Simulation summary

According to PET-MAD-S 1.6 (machine-learned potential), cubic NaBaGa3P4 [P-43m, No. 215] has a cell volume per atom of 26 Å³ per atom.
According to r²SCAN, rhombohedral Sc2CO [R-3m, No. 166] has a cell volume per atom of 12 Å³ per atom.
At the SevenNet-0 (machine-learned potential) level, BaSrHfTiO6 [Pmm2] shows a cell volume per atom of 14 Å³ per atom.
According to PBE+D4, Ba2TeSe [P4/mmm] has a cell volume per atom of 39 Å³ per atom.
At the MACE-MPA-0+D3(BJ) (machine-learned potential) level, orthorhombic Sc2AlInN4 [Pmm2, No. 25] shows a cell volume per atom of 11 Å³ per atom.
At the GGA-PBEsol level, tetragonal RuCoAl2 [P4/mmm, No. 123] shows a cell volume per atom of 12 Å³ per atom.
At the GGA-PBE level, tetragonal TaCo2Ag [P4/mmm, No. 123] shows a cell volume per atom of 14 Å³ per atom.
According to PET-OMat-S+D3(BJ) (machine-learned potential), monoclinic InTeI [P21/c, No. 14] has a cell volume per atom of 35 Å³ per atom. When it is measured, the volume is 38.96 Å³/atom (diffraction).
According to GGA-PBEsol, orthorhombic ZrTiSi2 [Pmc21, No. 26] has a cell volume per atom of 16 Å³ per atom.
At the DFT-LDA level, orthorhombic Rh2CdPb3 [Fmm2, No. 42] shows a cell volume per atom of 20 Å³ per atom.
At the GGA-PBEsol level, tetragonal Sr4AlGaTa2O12 [P4/m, No. 83] shows a cell volume per atom of 12 Å³ per atom.
At the GGA-PBEsol level, tetragonal Ba2SrSc2S6 [I4mm, No. 107] shows a cell volume per atom of 26 Å³ per atom.